Crystal; Symmetry; System; Theory; Remark; Result; experiment
fluorite-type CoSi2; Fm-3m; (111) surface, 9.2 Å film; PBEsol; -; "mean NN distance 2.292 Å; slab thickness d between the centres of the outermost atoms 7.542 Å; shortest interatomic contact 2.273 Å"; -
TaNb3S8; Cmmm; (100) surface, 4.2 Å film; r2SCAN; -; surface energy σ 0.81 J/m2; -
BAs; No. 42; nanosheet, 1 layer; rVV10; -; "mean NN distance 1.969 Å; distance between the outermost atomic planes 0.000 Å; a 3.410 Å"; -
Ca2TiSnO6; No. 123; -; PBE; -; volume per atom 12.6 Å³/atom; -
In2S3; No. 167; (0001) slab, 11.7 Å film; rSCAN; doubtful: it includes the strain energy of another functional's geometry; surface energy σ 0.21 J/m2; -
IrNiCuAl3; No. 99; (110) slab, 8.4 Å film; r2SCAN; -; WF 4.87 eV; -
In2GaN2As; No. 44; (010) slab, 7.5 Å film; r2SCAN; -; density of states N(E) averaged over approximately EF ± 0.2 eV 0.172 states/eV per atom; -
InGaO2; -; nanosheet; PBE; doubtful; EA 6.56 eV; -
V2RuCoSi2; No. 31; (100) slab, 3.7 Å film; r2SCAN; -; density of states N(E) averaged over approximately EF ± 0.2 eV 0.948 states/eV per atom; -
HfZr4Se10; R-3m; (10-11) surface, 8.5 Å film; PBEsol; -; "mean NN distance 2.584 Å; slab thickness d between the centres of the outermost atoms 8.177 Å; shortest interatomic contact 2.490 Å"; -
In3ScO6; R3; -; PBEsol; -; E_f -2.14 eV/atom; -
Hf2ZrS4Te2; -; neutral Te_Hf center in a sheet, 36-atom cell; r2SCAN; -; EA 4.89 eV; -
hexagonal MoTe2; -; nanosheet, 1 layer; r2SCAN+rVV10; -; EA 3.85 eV; MoTe2 (P63/mmc): electron affinity = 4.14 eV (film, 5.6 nm, UPS valence edge combined with the Tauc gap)
ZrO2; -; (010) surface slab, about 8 Å thick; HSE06@PBE; -; computed minimum direct band gap 3.566 eV; -
MgRh; -; (110) film, about 11 Å thick, with Au for the outermost Rh; PBE; -; density of states N(E) averaged over approximately EF ± 0.2 eV 0.435 states/eV per atom; -
MoPt2; -; (001) surface slab, about 12 Å thick, with Ni for the outermost Pt; r2SCAN+rVV10; -; WF 5.22 eV; -
In4TeSe2S; No. 156; -; PBE; -; computed gap between the highest occupied and lowest unoccupied levels 0.171 eV; -
VCoNiSi3; No. 160; -; r2SCAN; -; "a 3.781 Å; unit cell dimension c 37.64 Å"; -
NbSnS2; No. 194; In_Sn center, 1 in 8; r2SCAN; -; "a 3.342 Å; unit cell dimension c 17.46 Å; mean dopant-site bond length (CN = 2) 2.824 Å; ΔV_atom/V_atom -0.067 %"; -
MgZnF4; No. 65; neutral Mg_Zn center, 24-atom cell, from the pure elements; PET-OMat-S (machine-learned potential); -; ΔEf -3.69 eV; -
ScAlO3; R3c; Hf substituting for Sc, 1 in 8; PBEsol; -; "net spin magnetization integrated over the cell 1 Bohr magnetons; maximum spin magnetic moment on a single atom 0.135 Bohr magnetons"; -
ScAlGa2O6; R3; -; PBEsol; -; computed electronic band gap 4.09 eV; -
TiNiSi; F-43m; -; PET-OMat-S (machine-learned potential); -; "modulus of rigidity (Hill average) 90.04 GPa; E_VRH 222.2 GPa; C11 256.4 GPa; C12 80.34 GPa; C44 91.41 GPa; Poisson's ratio (Voigt–Reuss–Hill average) 0.234"; -
α-Si3N4; P31c; -; PBEsol+D3; -; "computed widest band gap in the vicinity of the Fermi level 4.451 eV; computed gap between the highest occupied and lowest unoccupied levels 4.451 eV"; optical gap = 5.6 eV (powder, diffuse reflectance edge)